Q: What does the study of adsorption in HSE06 (starting from r²SCAN's structures) give for Ca₄As₂S(100) (I-42d) (remark: at this coverage)?
A: The Ead of H using HSE06 is 0.81 eV.

Task: estimate the the study of doping limits (r²SCAN+rVV10, against HSE06's band edges) result for Cd5Te4S (R3m).
Answer: depth of the n-type pinning level below the bottom of the conduction band -0.58 eV, lowest Fermi level attainable by p-type doping, referenced to the VBM -0.24 eV and lower of the two doping limits, each measured into the gap from its band edge -0.58 eV

Q: What does r²SCAN give for the W-Mo compound W₃₁Mo (Fm-3m)?
A: The net magnetic moment μ is 0.0 μB/atom.

Task: estimate the r²SCAN result for Li₂Sr₂HfSe₅ (lithium strontium hafnium selenide) (C2/m).
Answer: ΔEf -1.8 eV/atom

Task: estimate the r²SCAN, against HSE06's band edges result for interstitial Cu in GeSi3 (P-4m2).
Answer: donor level below the CBM 0.16 eV and energy separation between the deepest defect level and the nearest band edge 0.16 eV

Task: estimate the r²SCAN+U result for a neutral Mn monovacancy in Mn₂GaO₄ (manganese gallium oxide) (Imma) (Mn-rich).
Answer: defect formation enthalpy ΔHf 4.3 eV

Q: What does HSEsol give for Bi₇Al₁₆AsSe₃₂ (I4)?
A: The net magnetic moment μ is 0.0 μB/atom.

Q: What does r²SCAN give for D022 VPd₃?
A: The rigidity modulus is 77 GPa and the Young's modulus is 202 GPa.
When VPd3 (alloy, Fm-3m) is measured, the shear modulus is 68.5 GPa (ultrasonic sound velocities at 10 MHz).

Q: What does r²SCAN give for Ba16Zr3Ti12RuO48 (P1)?
A: The mass per unit volume is 6.09 g/cm^3, the formation energy with respect to competing phases is 3 meV atom⁻¹ and the crystal binding energy relative to isolated atoms is 6.46 eV/atom.

Q: What does r²SCAN+U give for a neutral O monovacancy in ZnCoAl₄O₈ (zinc cobalt aluminum oxide) (F-43m) (O-rich)?
A: The defect formation enthalpy ΔHf is 6.4 eV.

Task: estimate the r²SCAN result for the (150) surface plane of Zr₂ZnN (zirconium zinc nitride) (Cmcm).
Answer: E_surf 1.6 J m-2

Q: What does r²SCAN give for ordered GaSb₀.₅P₀.₅(110) (I-42d)?
A: The ionization potential is 5.1 eV.

Q: What does HSE06 give for TlY(BO₃)₂ (R-3)?
A: The ΔEf is -2.4 eV/atom.

Q: What does r²SCAN give for the (110) surface of Co14Pt (P42/mnm)?
A: The E_surf is 2.2 J m-2.

Task: estimate the r²SCAN result for PaSbO₅(10-2) (C2/c).
Answer: E_surf 1.1 J m-2

Q: What does r²SCAN give for α-quartz silica(0001) (P3₁21)?
A: The ionization potential is 8.7 eV.
Experiment gives SiO2 (amorphous) an ionisation energy of 9.4 eV.

Task: estimate the r²SCAN result for the (104) surface of Ta4BeB3 (Pmm2).
Answer: E_surf 3.8 J m-2

Q: What does r²SCAN give for LaNiSb₂ (lanthanum nickel antimonide) (P4/nmm)?
A: The V/N is 25 Å^3/atom.

Task: estimate the HSE06 result for orthorhombic chromium vanadate (Cmcm).
Answer: largest local moment 2.42 μB, μ0M 0.00 T and FM stabilisation energy against the most favourable competing order -9 meV per magnetic atom
In the lab, it shows an ordered moment of 2.1 μB (CrVO4 type, for Cr, neutron diffraction).

Q: What does r²SCAN give for the (211) surface plane of Ba-Ag-Ga compound BaAg₄Ga₂ (I4/mmm) (remark: perhaps lowered by a distortion)?
A: The E_surf is 0.5 J m-2.

Task: estimate the r²SCAN+U result for spinel CdCr2O4 (Fd-3m).
Answer: B0 186 GPa

Q: What does r²SCAN+rVV10 give for a neutral Cd vacancy in AgCdGaTe3 (Cm) (Cd-rich)?
A: The defect formation enthalpy ΔHf is 1.2 eV.

Task: estimate the r²SCAN result for the (110) surface of La8GaAl7O24 (Pm-3m).
Answer: E_surf 2.0 J m-2

Q: What does r²SCAN+rVV10 give for the (11-20) surface of HgCdS2 (P3m1)?
A: The E_surf is 0.4 J m-2.